DFT results

According to DFT-r2SCAN, Pt8Si3 (space group Pm-3m) has a calculated electronic band gap of 0.00 eV. According to r2SCAN+U, TlCoCl₄ (space group No. 1) has a calculated electronic band gap of 0.00 eV. At the DFT-PBE level, Ba₃CaSi₂ (space group No. 11) shows a calculated electronic band gap of 0.00 eV. At the DFT-HSE06 level, K3YF6 (space group Fm-3m) shows a calculated electronic band gap of 7.88 eV. At the r2SCAN+rVV10 level, BiCdO2Cl (space group P4mm) shows a calculated electronic band gap of 1.98 eV. At the DFT-HSE06 level, Fr₂CsTe₂ (space group No. 166) shows a calculated electronic band gap of 1.90 eV. According to DFT-HSE06, BaB2O4 (space group C2) has a calculated electronic band gap of 6.39 eV. As measured, BaB2O4 (β, R3c) has a band gap of 6.24 eV (single crystal, 298 K, indirect, optical absorption edge). At the DFT-r2SCAN level, B₃O₄Cl (space group No. 36) shows a calculated electronic band gap of 6.94 eV. According to r2SCAN+D4, Hg9O8Cl2 (space group P-1) has a calculated electronic band gap of 1.73 eV. At the DFT-r2SCAN level, LiNiPd₂ (space group No. 225) shows a calculated electronic band gap of 0.00 eV. At the DFT-HSE06 level, Rh₃TeBr₇ (space group No. 156) shows a calculated electronic band gap of 2.10 eV. According to r2SCAN+rVV10, Fe₃Co₃Si₂ (space group No. 224) has a calculated electronic band gap of 0.00 eV. According to DFT-r2SCAN, Sr2NiPtO6 (space group C2/m) has a calculated electronic band gap of 0.00 eV. At the DFT-HSE06 level, yttrium hydride oxide (space group No. 62) shows a calculated electronic band gap of 3.97 eV. Experimentally, YHO (fcc) has an optical gap of 3.6 eV (film, direct allowed transitions, approximate value). According to r2SCAN+U, CrSb₃O₆ (space group No. 161) has a calculated electronic band gap of 2.79 eV. According to HSEsol, NaAgCl₃ (space group No. 9) has a calculated electronic band gap of 0.91 eV. At the DFT-r2SCAN level, KSnAs (space group P63mc) shows a calculated electronic band gap of 0.89 eV. As measured, it has an optical gap of 0.65 eV (from a Tauc plot for an indirect gap, at an unstated temperature, by diffuse reflectance). At the r2SCAN+rVV10 level, CaBiI₃ (space group No. 11) shows a calculated electronic band gap of 1.02 eV. At the DFT-r2SCAN level, LuCuTeSe (space group No. 156) shows a calculated electronic band gap of 1.09 eV. According to DFT-r2SCAN, Na₂HgSe₄ (space group No. 122) has a calculated electronic band gap of 0.96 eV. According to r2SCAN+D4, (NS₂F₂)(AsF₆) (space group No. 11) has a calculated electronic band gap of 2.85 eV. According to DFT-HSE06, BaMgI4 (space group I-42m) has a calculated electronic band gap of 4.37 eV. According to HSEsol, Cd4Br3Cl5 (space group P-3m1) has a calculated electronic band gap of 4.40 eV. At the r2SCANh level, Ba₅Ta₄O₁₅ (space group No. 164) shows a calculated electronic band gap of 4.45 eV. Measurements on Ba5Ta4O15 (P-3m1) find a band gap of 3.98 eV (powder, UV-vis diffuse reflectance). At the r2SCAN+rVV10 level, LiCaN (space group No. 62) shows a calculated electronic band gap of 1.89 eV. According to r2SCAN+rVV10, Zr2I3Br (space group Cm) has a calculated electronic band gap of 0.27 eV. According to DFT-HSE06, PdGeSe (space group Pca21) has a calculated electronic band gap of 0.08 eV. According to DFT-r2SCAN, Ba₂MgCoO₆ (space group No. 225) has a calculated electronic band gap of 0.00 eV. At the DFT-r2SCAN level, B2 MgTl (space group No. 221) shows a calculated electronic band gap of 0.00 eV. Experiment gives it a band gap of 0 eV (a metal, no gap). According to r2SCANh, orthorhombic strontium hafnate (space group No. 62) has a calculated electronic band gap of 5.67 eV. As measured, SrHfO3 (Pnma) has a band gap of 6.1 eV (film, spectroscopic ellipsometry). At the DFT-r2SCAN level, HfTaN3 (space group R3c) shows a calculated electronic band gap of 2.10 eV. At the DD-r2SCANH with spin-orbit coupling level, indium niobate (space group No. 13) shows a calculated electronic band gap of 5.62 eV.